DFT results

With EAM (force field), we obtain for Pt3Au in #221 a longitudinal wave speed cL in a polycrystal of 3.861 km s⁻¹, a polycrystalline shear wave velocity of 1.476 km s⁻¹ and a θD from elastic constants of 199.9 K.
Calculations on Ag with PET-OMAD-S (machine-learned potential) yield a longitudinal wave speed cL in a polycrystal of 3.930 km s⁻¹, a polycrystalline shear wave velocity of 1.940 km s⁻¹ and a θD from elastic constants of 254.2 K. When Ag (Fm-3m) is measured, the longitudinal speed of sound is 3.65 km/s (isotropic), the transverse speed of sound is 1.61 km/s (polycrystal, 295 K) and the Debye temperature is 220 K (approximate value).
With r2SCAN, we obtain for rock-salt GaAs in Fm-3m a longitudinal wave speed cL in a polycrystal of 4.476 km s⁻¹, a polycrystalline shear wave velocity of 2.216 km s⁻¹ and a θD from elastic constants of 277.7 K. Experiment gives GaAs (F-43m) a longitudinal speed of sound of 5.15 km/s (acoustic velocity for backward Brillouin scattering), a transverse speed of sound of 3.35 km/s (300 K) and a Debye temperature of 360 K (effective value at 300 K).
With MACE-MPA-0 (machine-learned potential), we obtain for Hg2Ta2O7 in #227 a longitudinal wave speed cL in a polycrystal of 4.974 km s⁻¹, a polycrystalline shear wave velocity of 2.630 km s⁻¹ and a θD from elastic constants of 366.9 K.
Calculations on Mg2Si in Fm-3m with SevenNet-0 (machine-learned potential) yield a longitudinal wave speed cL in a polycrystal of 6.477 km s⁻¹, a polycrystalline shear wave velocity of 3.316 km s⁻¹ and a θD from elastic constants of 397.9 K. Measurements on Mg2Si (Fm-3m) find a Debye temperature of 578 K (from elastic constants, from measured elastic constants).
Calculations on Pd in Fm-3m with MACE-MPA-0 (machine-learned potential) yield a longitudinal wave speed cL in a polycrystal of 4.214 km s⁻¹, a polycrystalline shear wave velocity of 2.016 km s⁻¹ and a θD from elastic constants of 270.6 K. When Pd (Fm-3m) is measured, the longitudinal speed of sound is 4540 m/s (fcc, 293 K), the transverse speed of sound is 1900 m/s (fcc) and the Debye temperature is 274 K (compiled low-temperature limit).
With PET-OMat-S (machine-learned potential), we obtain for W a longitudinal wave speed cL in a polycrystal of 5.057 km s⁻¹, a polycrystalline shear wave velocity of 2.743 km s⁻¹ and a θD from elastic constants of 360.3 K. Measurements on it find a longitudinal speed of sound of 5410 m/s, or 5.41 km/s, a transverse speed of sound of 2.9 km/s and a Debye temperature of 310 K (approximate value).
With PBEsol, we obtain for GaSb (in the unit cell of InSb) a longitudinal wave speed cL in a polycrystal of 3.203 km s⁻¹, a polycrystalline shear wave velocity of 2.206 km s⁻¹ and a θD from elastic constants of 219.2 K. As measured, unstrained GaSb (cubic, F-43m) has a Debye temperature of 269 K (300 K).
Calculations on ordered CdTe0.75Se0.25 in #215 with PET-OMat-S+D3(BJ) (machine-learned potential) yield a longitudinal wave speed cL in a polycrystal of 3.207 km s⁻¹, a polycrystalline shear wave velocity of 1.448 km s⁻¹ and a θD from elastic constants of 151.3 K.
With PET-OMAD-S (machine-learned potential), we obtain for RbGeI3 in #221 a longitudinal wave speed cL in a polycrystal of 2.801 km s⁻¹, a polycrystalline shear wave velocity of 1.625 km s⁻¹ and a θD from elastic constants of 158.0 K.
With EAM (force field), we obtain for NiMo in Pm-3m (remark: doubtful: the cell is unstable against strain in DFT) a longitudinal wave speed cL in a polycrystal of 5.645 km s⁻¹, a polycrystalline shear wave velocity of 2.999 km s⁻¹ and a θD from elastic constants of 416.4 K.
With PET-OMat-S (machine-learned potential), we obtain for CsRbSnI6 in #216 a longitudinal wave speed cL in a polycrystal of 1.870 km s⁻¹, a polycrystalline shear wave velocity of 0.964 km s⁻¹ and a θD from elastic constants of 88.59 K.
Calculations on PtCu3 in #221 with PET-OMat-S (machine-learned potential) yield a longitudinal wave speed cL in a polycrystal of 4.543 km s⁻¹, a polycrystalline shear wave velocity of 2.240 km s⁻¹ and a θD from elastic constants of 319.7 K.
Calculations on Sr3PBi in #221 with CHGNet 0.3.0 (machine-learned potential) yield a longitudinal wave speed cL in a polycrystal of 2.974 km s⁻¹, a polycrystalline shear wave velocity of 1.357 km s⁻¹ and a θD from elastic constants of 135.1 K.
Calculations on cubic CdSe in #216 with SevenNet-l3i5 (machine-learned potential) yield a longitudinal wave speed cL in a polycrystal of 3.443 km s⁻¹, a polycrystalline shear wave velocity of 1.609 km s⁻¹ and a θD from elastic constants of 173.7 K. Experimentally, CdSe (P63mc) has a longitudinal speed of sound of 3.63 km/s, a transverse speed of sound of 1.59 km/s and a Debye temperature of 181 K.
With r2SCAN, we obtain for rocksalt AlP in #225 a longitudinal wave speed cL in a polycrystal of 7.842 km s⁻¹, a polycrystalline shear wave velocity of 4.306 km s⁻¹ and a θD from elastic constants of 566.8 K. When AlP (F-43m) is measured, the Debye temperature is 687 K (300 K).